Computed values

Task: estimate the r²SCAN+rVV10 result for Tl2SnSeS [P21/m].
Answer: volume per atom 30.3 Å³ per atom

Task: estimate the r²SCAN result for a substitutionally disordered alloy of Ti$_{0.25}$Fe$_{0.75}$B [No. 62].
Answer: volume per atom 8.8 Å³ per atom

Task: estimate the r²SCAN+U result for a substitutionally disordered alloy of Y$_{0.375}$Ca$_{0.625}$TiO$_{3}$ [No. 62].
Answer: volume per atom 11.3 Å³ per atom

Q: What does r²SCAN+rVV10 give for triclinic Al$_{2}$P$_{4}$S$_{13}$ [No. 2]?
A: The volume per atom is 23.2 Å³ per atom.

Q: What does r²SCAN+U give for a substitutionally disordered alloy of CaV$_{1.75}$Al$_{0.25}$O$_{4}$ [No. 14]?
A: The volume per atom is 10.4 Å³ per atom.

Experiment gives LaO2Rb (R-3m) a volume of 19.82 Å³/atom (diffraction).
Task: estimate the r²SCAN result for rhombohedral LaO$_{2}$Rb [No. 166].
Answer: volume per atom 19.8 Å³ per atom

Task: estimate the r²SCAN+rVV10 result for Cd2IBr3 [C2/m].
Answer: volume per atom 30.8 Å³ per atom

Q: What does r²SCAN give for a random alloy of Y1.3Sc0.7Si2O7 [C2/m] (remark: The cell didn't keep the structure that is given, since the atoms of one kind of site moved 0.11 Å together, so its values are those of a distorted form)?
A: The volume per atom is 12.4 Å³ per atom.

Task: estimate the r²SCAN+U result for a substitutionally disordered alloy of La$_{0.875}$Y$_{0.125}$VO$_{3}$ [No. 14].
Answer: volume per atom 12.1 Å³ per atom

Task: estimate the r²SCAN+U+rVV10 result for InCrF3 [C2/m].
Answer: volume per atom 15.3 Å³ per atom

Q: What does r²SCAN give for a substitutionally disordered alloy of Ca$_{0.631}$Sr$_{0.369}$O [No. 225]?
A: The volume per atom is 15.1 Å³ per atom.

Task: estimate the r²SCAN result for a substitutionally disordered alloy of ZnGe$_{0.107}$Si$_{0.893}$As$_{2}$ [No. 122].
Answer: volume per atom 21.6 Å³ per atom

Experiment gives Ca2Co12P7 (P-6) a volume of 12.17 Å³/atom (diffraction).
Q: What does r²SCAN give for hexagonal Ca$_{2}$Co$_{12}$P$_{7}$ [No. 174]?
A: The volume per atom is 11.8 Å³ per atom.

In the lab, Ir2Yb (Fd-3m) shows a volume of 17.37 Å³/atom (diffraction).
Q: What does r²SCAN give for cubic Laves phase Ir$_{2}$Yb?
A: The volume per atom is 17.6 Å³ per atom.

Task: estimate the r²SCAN result for a random alloy of TiAl0.75Ga0.25 [P4/mmm].
Answer: volume per atom 15.9 Å³ per atom

Q: What does r²SCAN give for inverse spinel dizinc stannate [No. 74]?
A: The volume per atom is 11.6 Å³ per atom.

In experiments on CuEuGa3 (I4mm), the volume is 19.39 Å³/atom (293 K, diffraction).
Q: What does r²SCAN give for tetragonal CuEuGa$_{3}$ [No. 107]?
A: The volume per atom is 18.7 Å³ per atom.

Task: estimate the r²SCAN result for a random alloy of Ta1.5Nb0.5GaC [P63/mmc].
Answer: volume per atom 14.2 Å³ per atom

Task: estimate the r²SCAN+rVV10 result for monoclinic IrNb$_{2}$S$_{6}$ [No. 12].
Answer: volume per atom 19.2 Å³ per atom

Q: What does r²SCAN give for a substitutionally disordered alloy of Zn$_{0.875}$Cu$_{0.125}$WO$_{4}$ [No. 13]?
A: The volume per atom is 10.9 Å³ per atom.

Task: estimate the r²SCAN result for a substitutionally disordered alloy of W$_{0.5}$Au$_{0.5}$ [No. 229] (remark: The cell didn't keep the structure that is given, since its atoms lie 0.37 Å (rms) from their sites and it was strained by 9%, so its values are those of a distorted form).
Answer: volume per atom 16.8 Å³ per atom

Task: estimate the r²SCAN result for a substitutionally disordered alloy of RhGa$_{0.233}$Mg$_{0.767}$ [No. 221].
Answer: volume per atom 14.4 Å³ per atom

Q: What does r²SCAN+rVV10 give for a random alloy of Cd0.25Zn0.75Se [P63mc]?
A: The volume per atom is 23.8 Å³ per atom.

Task: estimate the r²SCAN+rVV10 result for a substitutionally disordered alloy of W$_{0.949}$Te$_{0.051}$S$_{2}$ [No. 160] (remark: The semilocal gap was 0.05 eV narrower at other k-points than at the end members' valleys, so the gap is too wide by about that).
Answer: volume per atom 18.4 Å³ per atom